r2SCAN+D3(BJ) predicts that monoclinic SnTa2TiS8 in P2/m, no. 10 has a compression modulus of 40 GPa.
PET-MAD-S 1.6 (machine-learned potential) predicts that CdLi5 in P-62m has a compression modulus of 19 GPa.
PBEsol gives K2InBiI6 in R3 a compression modulus of 14 GPa.
In experiments on unstrained CoSi (P213), the bulk modulus is 207 GPa. PBEsol predicts that cubic cobalt monosilicide (CoSi) in P2_13, no. 198 (lattice parameters set to VSi values) has a compression modulus of 25 GPa.
PET-OMAD-S (machine-learned potential) gives hexagonal InZr6Si in P-6m2, no. 187 a compression modulus of 109 GPa.
PBEsol gives rhombohedral SnIn2BaO6 in R-3, no. 148 (lattice parameters set to SrIn2SnO6 values) a compression modulus of 123 GPa.
PBEsol gives In3AlP3As in Pmm2 a compression modulus of 68 GPa.
PET-OMat-S (machine-learned potential) predicts that hexagonal ErRbS2 in P6_3/mmc, no. 194 has a compression modulus of 43 GPa.
SevenNet-l3i5 (machine-learned potential) gives rhombohedral Al4GaP2As3 in R3m, no. 160 a compression modulus of 71 GPa.
MACE-MPA-0 (machine-learned potential) predicts that tetragonal NiMoTi2 in P4/mmm, no. 123 (lattice parameters set to Ti2MoPd values) has a compression modulus of 112 GPa.
PBEsol gives alpha-Ta2C in P-3m1 a compression modulus of 273 GPa.
PBEsol gives trigonal Nb5Zr4 in P-3m1, no. 164 a compression modulus of 131 GPa.